DFT results

- V3Mn3Sb2 in R32: PBEsol E_form -0.1 eV per atom
- CsTmO2 in R-3m, with the lattice vectors of RbTmO2: OFR2 magnetic moment 0.5 μB/atom
- Ta2WMoN4 in P3m1: r2SCAN-L density of electronic states g(E) within roughly 0.2 eV on either side of the Fermi level 0.314 states/eV per atom
- In4Al2P3As3 in P3m1, with the lattice vectors of In4Ga2P3As3: PET-OMAD-S (machine-learned potential) bulk elastic modulus 63 GPa
- HfZrMo4O16 in C2, -0.5% biaxial strain in the (001) plane: vdW-DF2 CBM effective mass 1.68 m0
- cubic SnTe, +1.5% uniaxial strain parallel to [111]: r²SCAN strain energy per atom 1.020 meV atom⁻¹, tension-positive uniaxial stress 0.620 GPa
- SrCu2GeO4 in P3221: MACE-MPA-0+D3(BJ) (machine-learned potential) bulk elastic modulus 75 GPa
- C16H8F6O6S2 in P-1, under 1.5 GPa: RS-DDH computed smallest direct gap 4.060 eV
- PdHCl6 in C2/m: vdW-DF volume 24 Å³ per atom
- PtCd2Ag2 in Cm: HSEsol volume 17 Å³ per atom
- C4H8N2OS in P21/c: HSE06+D3(BJ) (remark: without LO-TO splitting) highest Γ-point phonon frequency 3559 cm-1
- ZnBi2O4 in C2/m: MACE-MPA-0 (machine-learned potential) E_form -1.3 eV per atom
- TiMo4Al in C2/m: PBEsol volume 15 Å³ per atom
- KBaBi in F-43m: r²SCAN computed smallest direct gap 1.560 eV
- MgAg2SnSe4 in I-42m: mBJ computed VBM–CBM gap 1.0 eV
- La4BiS7 in P-4m2, at 4 GPa: LDA volume 22 Å³ per atom
- LaIrCoO6 in P312, under 4 GPa: PBEsol magnetic moment 0.3 μB/atom
- scheelite-type LuVO4, (110) in-plane biaxial strain of -1.2%: PBEsol volume 11 Å³ per atom; vs expt.: unstrained LuVO4 (I41/amd): volume 12.80 Å³/atom (298 K, diffraction)
- AlAsSiS in P3m1, (0001) in-plane biaxial strain of -1%: HSE06+D3 (0001) out-of-plane strain 0.566 %
- CsMoBr6 in R-3m: LAK (remark: doubtful: it includes the strain energy of another functional's geometry) E_form -1.2 eV per atom
- YFeC2 in P4/nmm, with the lattice vectors of LuFeC2: r²SCAN magnetic moment 0.4 μB/atom
- C7H6FN3O4S2 in P1, (001) in-plane biaxial strain of +2.4%: rVV10 (remark: doubtful) CBM effective mass 4.62 m0
- SnBi4S7 in Cm: SevenNet-0 (machine-learned potential) volume 27 Å³ per atom
- LaNiPd3In in R3m: PBEsol density ρ 10.01 g cm⁻³, ⟨dNN⟩ 2.725 Å, a 5.382 Å, length of lattice vector c 12.53 Å, average nearest-neighbor distance at the 16-coordinate La site 3.140 Å
- Fe5PdNi6 in Cmmm: PBEsol density of electronic states g(E) within roughly 0.4 eV on either side of the Fermi level 0.882 states/eV per atom, spin polarization around the Fermi energy -44.40 %, largest atomic spin magnetic moment 2.737 Bohr magnetons
- TiMo2Co in Imm2, ++−− spin pattern: PBEsol ⟨dNN⟩ 2.584 Å
- CsRb2CoO4 in I-4m2: r²SCAN E_form -1.3 eV per atom
- Ga7PAs6 in R3m: rev-vdW-DF2 CBM effective mass 0.03 m0
- n = 3 Ruddlesden–Popper Sr4Ti3O10, under 12 GPa: rigid-ion Morse (force field) volume 12 Å³ per atom
- Cs2PbF2I4 in I4/mmm: r2SCANh computed VBM–CBM gap 1.3 eV
- C10H6Br2AgCl4N2 in P-1, under 1 GPa: HSE06+D3(BJ) (remark: doubtful: the cell isn't fully relaxed) computed VBM–CBM gap 0.0 eV
- GdLi2Au3 in P4/mmm: HSE06 magnetic moment 1.2 μB/atom